Computed values

Calculations on TiW2B4 (space group Pmma) with r2SCAN yield an average volume per atom of 10 Å³ per atom.
Calculations on liberite (Li2BeSiO4) with r2SCAN yield an average volume per atom of 9 Å³ per atom. In experiments on Li2BeSiO4 (Pc), the volume is 8.88 Å³/atom (diffraction).